1. Pt2Zn4AlSi (P-6m2): PET-OMAD-S (machine-learned potential) (remark: without LO-TO splitting) highest-frequency Γ mode without LO–TO splitting 382 1/cm
2. C14H10Br4FeS9 (P-1), at 2 GPa: rVV10 (remark: without LO-TO splitting) highest-frequency Γ mode without LO–TO splitting 3073 1/cm
3. ordered PbHgS1.5Te0.5 (Amm2): PET-MAD-S 1.6 (machine-learned potential) (remark: without LO-TO splitting) highest-frequency Γ mode without LO–TO splitting 255 1/cm
4. CrTl (Fd-3m): SevenNet-0 (machine-learned potential) (remark: without LO-TO splitting) highest-frequency Γ mode without LO–TO splitting 94 1/cm
5. C5FeS5 (C2/c), at 2 GPa: rVV10 (remark: without LO-TO splitting) highest-frequency Γ mode without LO–TO splitting 1376 1/cm
6. ScAgNiGa (F-43m): PET-OMat-S (machine-learned potential) (remark: without LO-TO splitting) highest-frequency Γ mode without LO–TO splitting 232 1/cm
7. MgTa3Fe8 (R3m): EAM (force field) (remark: without LO-TO splitting) highest-frequency Γ mode without LO–TO splitting 420 1/cm
8. Au2GaSe3 (Cc): MACE-MPA-0 (machine-learned potential) (remark: without LO-TO splitting) highest-frequency Γ mode without LO–TO splitting 207 1/cm
9. Cs2MgSi (Cmcm): SOGGA (remark: without LO-TO splitting) highest-frequency Γ mode without LO–TO splitting 375 1/cm
10. Ba3Ga2O6 (I4/mmm): SevenNet-l3i5+D3(BJ) (machine-learned potential) (remark: without LO-TO splitting) highest-frequency Γ mode without LO–TO splitting 589 1/cm
11. YRu (R-3m): PET-OMAD-S (machine-learned potential) (remark: without LO-TO splitting) highest-frequency Γ mode without LO–TO splitting 199 1/cm
12. Nb3Mn5Co3Zn (P3m1): PET-OMat-S (machine-learned potential) (remark: without LO-TO splitting) highest-frequency Γ mode without LO–TO splitting 345 1/cm
13. 2H-zinc monosulfide, +3% biaxial strain in the (11-20) plane: DFT (PBEsol) (remark: without LO-TO splitting) highest-frequency Γ mode without LO–TO splitting 314 1/cm; vs observed: unstrained ZnS (F-43m): highest zone-centre phonon = 276.9 cm⁻¹ (inelastic neutron scattering at room temperature)
14. TiMnIrNi (P42/mmc): DFT (PBEsol) (remark: doubtful: it relaxed to a cell whose proportions differ from the given one's by over 8%; without LO-TO splitting) highest-frequency Γ mode without LO–TO splitting 297 1/cm
15. Hg4SSeTe2 (I-4): Stillinger-Weber (force field) (remark: without LO-TO splitting) highest-frequency Γ mode without LO–TO splitting 326 1/cm
16. ordered ZnS0.5Te0.5 (R3m): Stillinger-Weber (force field) (remark: without LO-TO splitting) highest-frequency Γ mode without LO–TO splitting 419 1/cm
17. ordered CdS0.4Se0.2Te0.4 (R-3m): PET-MAD-S 1.6 (machine-learned potential) (remark: without LO-TO splitting) highest-frequency Γ mode without LO–TO splitting 245 1/cm
18. VCo7 (P-6m2): DFT (PBEsol) (remark: doubtful; without LO-TO splitting) highest-frequency Γ mode without LO–TO splitting 296 1/cm
19. CoNiInSb (Pmma): DFT (PBEsol) (remark: without LO-TO splitting) highest-frequency Γ mode without LO–TO splitting 273 1/cm
20. K2PdF3I (Amm2): SevenNet-l3i5 (machine-learned potential) (remark: without LO-TO splitting) highest-frequency Γ mode without LO–TO splitting 401 1/cm
21. In4NAsP2 (P3m1): PET-OMat-S (machine-learned potential) (remark: without LO-TO splitting) highest-frequency Γ mode without LO–TO splitting 480 1/cm
22. ZrNiPdSi2 (I-4m2): DFT (PBEsol) (remark: without LO-TO splitting) highest-frequency Γ mode without LO–TO splitting 521 1/cm
23. NaGaAsH (P63mc): DFT (PBEsol) (remark: without LO-TO splitting) highest-frequency Γ mode without LO–TO splitting 1603 1/cm
24. C2H6Zn (P21/c), at 2 GPa: MACE-MPA-0+D3(BJ) (machine-learned potential) (remark: doubtful: it relaxed to a cell whose proportions differ from the given one's by over 8%; without LO-TO splitting) highest-frequency Γ mode without LO–TO splitting 3034 1/cm
25. Hf5Ga6 (Cmmm): PET-MAD-S 1.6 (machine-learned potential) (remark: without LO-TO splitting) highest-frequency Γ mode without LO–TO splitting 314 1/cm
26. NiRhTe (F-43m): SevenNet-l3i5 (machine-learned potential) (remark: without LO-TO splitting) highest-frequency Γ mode without LO–TO splitting 194 1/cm
27. BeCu2PbTe4 (I-4): PET-MAD-S 1.6 (machine-learned potential) (remark: without LO-TO splitting) highest-frequency Γ mode without LO–TO splitting 407 1/cm
28. CeAg3Sb2 (P-3m1): SevenNet-0 (machine-learned potential) (remark: without LO-TO splitting) highest-frequency Γ mode without LO–TO splitting 123 1/cm
29. C26H26S2 (P-1), at 1 GPa: r²SCAN+D3(BJ) (remark: without LO-TO splitting) highest-frequency Γ mode without LO–TO splitting 3212 1/cm
30. TaPt3 (I4/mmm): DFT (PBEsol) (remark: without LO-TO splitting) highest-frequency Γ mode without LO–TO splitting 181 1/cm
31. Cd5Ir6Al (Immm): DFT (PBEsol) (remark: without LO-TO splitting) highest-frequency Γ mode without LO–TO splitting 338 1/cm
32. CoNi2Al8 (P-1): DFT (PBEsol) (remark: doubtful: it relaxed to a cell whose proportions differ from the given one's by over 8%; without LO-TO splitting) highest-frequency Γ mode without LO–TO splitting 408 1/cm